InSnO3Br [Pmmm], Bi substituting for Sn, 1 in 4; GGA-PBEsol; density of states within about 0.4 eV of the Fermi level: 0.260 states/eV per atom
Al5P4As [R3m], (11-20) surface, 5.9 Å film; PET-OMAD-S+D3(BJ) (machine-learned potential); surface energy: 1.28 J/m²
CoFe [Cmmm]; GGA-PBEsol; net magnetic moment: 2.17 μB per atom [experimental value: CoFe (ordered CsCl type, Pm-3m): saturation moment per atom = 2.5 μB (298 K, atomically ordered, approximate value)]
ordered Si0.5Sn0.5 [F-43m]; BLYP; volume: 30.1 Å³ per atom
Sc2Ga2YN5 [I-4m2]; r²SCAN+SOC (remark: doubtful: it includes the strain energy of another functional's geometry); formation energy: -1.26 eV per atom
aluminium orthovanadate (AlVO4) [P6_3mc], Pb dopant on an Al site, site fraction 1/6; GGA-PBE; lattice constant a: 5.699 Å; lattice constant c: 9.508 Å; mean distance from the doped site to its 4 nearest neighbours: 2.198 Å; change in volume per atom: 3.770 %
Mo3ReS5Te2Se [Pm]; r²SCAN (remark: doubtful: it includes the strain energy of another functional's geometry); energy of mixing from Mo3ReS5Se3 and Mo3ReS5Te3 in the Pm structure: -7.410 meV/atom
ordered Sn0.5Si0.5S2 [P-4m2], Br dopant on a S site (next to 2 Si), site fraction 1/16; MACE-MPA-0+D3(BJ) (machine-learned potential); substitution energy: 0.36 eV
ordered Sc0.5Al0.5N(010) surface [C2/m], 6.0 Å thick layer; GGA-PBEsol; surface energy: 2.71 J/m²
aluminum orthotantalate (AlTaO4) [C2/c]; HSE06@PBE; computed smallest direct gap: 5.330 eV
Co2NiSi6 [Immm]; GGA-PBE; volume: 12.9 Å³ per atom
ordered Ta0.5Nb0.5S1.5Se0.5 [P3m1], neutral Nb-site vacancy, supercell of 24 atoms; r²SCAN; density of states within about 0.4 eV of the Fermi level: 0.589 states/eV per atom
Mg2ZnO3(001) surface [Immm], 4.5 Å thick layer; PW91; surface energy: 2.39 J/m²
In2GaP3(11-20) surface [P3m1], 4.1 Å thick layer; HSE06@PBE; ionization potential: 5.87 eV
ordered MgSi0.5Ge0.5O3 [Cm]; rigid-ion Morse (force field); volume: 10.7 Å³ per atom
iron palladium (FePd) [R-3m], Cr dopant on a Fe site, site fraction 1/16; GGA-PBE; lattice constant a: 2.726 Å; lattice constant c: 13.04 Å; mean distance from the doped site to its 12 nearest neighbours: 2.740 Å; change in volume per atom: 0.730 %
TlBiSeTe [R3m]; GGA-PBE (remark: doubtful: the gap is so narrow that the bands may be inverted); mean electron effective mass: 0.10 electron masses
indium(II) sulfide (InS), two-dimensional crystal; r²SCAN+D3(BJ); ionization potential: 6.64 eV
Ca2NI [R-3m]; PET-OMat-S+D3(BJ) (machine-learned potential); volume: 22.2 Å³ per atom
WC-type NbN [P-6m2], Bi substituting for Nb, 12.5% Bi; GGA-PBEsol; density of states within about 0.4 eV of the Fermi level: 0.219 states/eV per atom
KC(100) surface [Immm], 7.0 Å thick layer; GGA-PBEsol; mean distance to the nearest neighbour: 2.087 Å; distance between the film's outermost nuclei: 4.563 Å; shortest distance between two atoms: 1.265 Å
hexagonal tantalum disilicide(0001) surface, 4.4 Å thick layer; PET-OMAD-S (machine-learned potential); surface energy: 2.22 J/m²
rock-salt SrTe [Fm-3m], (110) surface, 11.7 Å film; GGA-PBEsol; electron affinity: 2.69 eV [experimental value: SrTe (Fm-3m): electron affinity = 2.4 eV (temperature dependence of conductivity and thermionic emission)]
ordered Hg0.5Zn0.5Se(11-20) surface [R3m], 6.2 Å thick layer; HSE; computed band gap: 2.04 eV
SrCu2O2 [I4_1/amd], N dopant on an O site, x_N = 25%; GGA-PBE; lattice constant a: 5.554 Å; lattice constant c: 9.880 Å; mean distance from the doped site to its 2 nearest neighbours: 1.808 Å
Li2Pd3SN8 [R-3m]; r²SCAN; volume: 10.6 Å³ per atom
Hf2TiS6 [C2/m], two-dimensional crystal, layer number N = 1; MACE-MPA-0+D3(BJ) (machine-learned potential); cleavage energy: 0.40 J/m²
HfTiN [Cmmm], (010) surface, 15.1 Å film; GGA-PBE; surface energy: 2.58 J/m²
Hf2ZrVTiN5 [Imm2]; PET-OMat-S (machine-learned potential); transverse speed of sound in a polycrystal: 3.232 km/s; elastic Debye temperature: 485.9 K
tetragonal barium iron arsenide; GGA-PBE (remark: doubtful); lattice constant a: 3.963 Å; lattice constant c: 12.59 Å; density: 6.700 g/cm³; mean distance to the nearest neighbour: 2.538 Å; shortest distance between two atoms: 2.321 Å [experimental value: a = 3.957, c = 12.969 Å (tetragonal, 175 K)]
PdAs2 [Pa-3], (001) surface, 9.1 Å film; r²SCAN (remark: doubtful: it includes the strain energy of another functional's geometry); surface energy: 0.85 J/m²
WMoS4 [P-6m2], neutral Mo vacancy, under +2% of biaxial strain in the (0001) plane, 24-atom cell; PBE+D3(BJ); mean outward shift of the defect site's first shell of neighbours: 0.016 Å; largest shift of a host atom: 0.045 Å